Computed values

According to PET-MAD-S 1.6 (machine-learned potential), Hf2WMo3N6 (P3m1) (at 4 GPa) has a cell volume per atom of 10.5 Å³/atom. According to PBEsol, B8 AlAs has a density of electronic states g(E) within roughly 0.2 eV on either side of the Fermi level of 0.201 states/eV per atom, an average Fermi velocity of 6.768 10⁵ m/s and a relative energy vs. the sphalerite-type polymorph of 177.1 meV per atom. At the PBEsol level, ordered CsTlBr$_{1.5}$Cl$_{1.5}$ (Fmm2, orthorhombic) (-1.6% axial strain in the [010] direction) shows a cell volume per atom of 35.6 Å³/atom. According to rSCAN, a 2D sheet of MoO$_2$Br$_2$ has an electron affinity (EA) of 5.78 eV. According to PBEsol, CoFe (Cmmm, orthorhombic) (-0.5% axial strain in the [001] direction) has a spin polarisation in the vicinity of the Fermi level of -64.36 % and a uniaxial stress (tension positive) of -1.281 GPa. According to PBE, AgLaO<sub>6</sub>V<sub>2</sub> (P4/mmm, No. 123) (under 8 GPa) (remark: doubtful) has a net magnetization of 0.19 μB/atom. According to PBE, ZrPbS (P4/nmm, tetragonal) (P = 1.5 GPa) has a cell volume per atom of 22.2 Å³/atom. At the vdW-DF-cx level, Heusler LuCu2In (Fm-3m) shows a cell volume per atom of 16.9 Å³/atom. Experimentally, it has a volume of 17.24 Å³/atom (diffraction). According to PET-MAD-S 1.6 (machine-learned potential), SeS (P1, triclinic) (P1 configuration, 33% heteroatomic pairs) (remark: doubtful: it includes the strain energy of another functional's geometry) has a ΔE$_f$ of 0.05 eV atom⁻¹. At the LDA level, ordered SrZr$_{0.5}$Hf$_{0.5}$O$_3$ (P4/mbm, tetragonal) (remark: doubtful: it includes the strain energy of another functional's geometry) shows a ΔE$_f$ of -3.90 eV atom⁻¹. According to PET-MAD-S 1.6 (machine-learned potential), tetragonal perovskite BaTiO$_3$ (under biaxial strain of +0.75% in the (001) plane) has an elastic strain energy of 1.305 meV per atom and an average in-plane stress (tensile positive) of 2.155 GPa. At the PBEsol level, LaAuCoGe$_2$ (I$\bar{4}$m2, tetragonal) shows a density of electronic states g(E) within roughly 0.2 eV on either side of the Fermi level of 0.611 states/eV per atom, a spin polarisation in the vicinity of the Fermi level of -40.40 % and a highest spin magnetic moment among all atomic sites of 1.246 Bohr magnetons. According to PBE, TiSiO$_4$ (Imm2, orthorhombic) (P = 7.5 GPa) has an electron effective mass of 3.09 m0. According to PBEsol+D3, a 2D sheet of AgBP$_2$S$_6$ (under an in-plane biaxial strain of +1.5%) (remark: doubtful: it relaxed to a cell whose proportions differ from the given one's by over 8%) has an electron affinity (EA) of 4.37 eV. According to HSE06@PBE, NaLiSO$_4$ (P6$_3$, hexagonal) has a calculated band gap of 6.57 eV. At the PBE level, ordered Cd$_{0.625}$Zn$_{0.375}$S (Cm, monoclinic) shows a ΔE$_f$ of -0.68 eV atom⁻¹.